| Formula | Symmetry | Case | Method | Remark | Result | experimental value |
|---|---|---|---|---|---|---|
| CaPdRuSi₂ | F222, #22 | - | HSE06 | - | volume 16.8 Å³ per atom | - |
| MgB₂C₂ | Pnnm, #58 | +3.6% [010]/[001] shear strain | r2SCAN | without LO-TO splitting | highest zone-center phonon 1165 cm⁻¹ | - |
| MgYCu₂Si₂ | P3̄m1, #164 | same cell size and shape as MgYPt₂Si₂ | r2SCAN | - | resistivity from phonons at 300 K (in the basal plane) 27.81 μΩ cm; resistivity from phonons at 300 K (along c) 25.35 μΩ cm; electron-phonon coupling constant λ 0.508; electrons' mean free path at 300 K 6.478 nm | - |
| NiCuIn | F4̄3m, #216 | - | HSE06 | - | elastic constant C44 9.11 GPa; Poisson's ratio (Hill average) 0.446; longitudinal speed of sound in a polycrystal 3.723 km/s; transverse speed of sound in a polycrystal 1.165 km/s; elastic Debye temperature 154.7 K | - |
| Ba₂CdAl₂O₆ | C2/m, #12 | - | r2SCAN | - | density 5.159 g/cm³; mean distance to the nearest neighbour 1.935 Å; lattice constant a 10.10 Å; lattice constant b 5.909 Å; lattice constant c 6.430 Å; β of the conventional cell 115.7 ° | - |
| Y₂PdGe | Amm2, #38 | - | HSE06 | - | volume 22.9 Å³ per atom | - |
| Sr₃Ga₃Ge₂SbO₁₄ | P321, #150 | - | r2SCAN | - | lowest optical phonon at the zone centre (negative if imaginary) 49.02 cm⁻¹; mean electronic relative permittivity 3.248; long-wavelength refractive index (mean over directions) 1.802; birefringence (extraordinary less ordinary index) 0.026 | - |
| BaAl2O4 | P6322 | - | HSE06 | - | theoretical band gap 5.61 eV | BaAl2O4 (P63): band gap = 5.8 eV (approximate) |
| RbScMnCl₆ | P312, #149 | - | LDA | - | magnetic moment 0.56 μB per atom | - |
| MgCN₂ | P6₃/mmc, #194 | - | HSE06 | - | theoretical band gap 4.94 eV | - |
| MgBe₂Se₃ | Cc, #9 | - | PBEsol | - | static dielectric constant 8.1 | - |
| ordered Hf₀.₅Zr₀.₅Si₀.₅Ge₀.₅O₄ | I4̄m2, #119 | - | LDA | doubtful: it includes the strain energy of another functional's geometry | energy of mixing from HfZrGe2O8 and HfZrSi2O8 in the I-4m2 structure 8.687 meV/atom | - |
| CaZnOTe | P6₃mc, #186 | - | r2SCAN | - | electron effective mass 0.27 electron masses | - |
| InNbO₄ | P2/c, #13 | - | PBEsol | - | volume 12.1 Å³ per atom | volume = 11.96 Å³/atom (diffraction) |
| BeZn2Te3 | Imm2 | - | PBEsol | without LO-TO splitting | highest zone-center phonon 452 cm⁻¹ | - |
| SrAgZnSi₂ | I4̄m2, #119 | - | PBEsol | - | resistivity times mean free path, ρλ (in the basal plane) 17.91 10⁻¹⁶ Ω m²; resistivity times mean free path, ρλ (along c) 19.93 10⁻¹⁶ Ω m²; Poisson's ratio (Hill average) 0.229; longitudinal speed of sound in a polycrystal 5.191 km/s; transverse speed of sound in a polycrystal 3.078 km/s; elastic Debye temperature 380.7 K | - |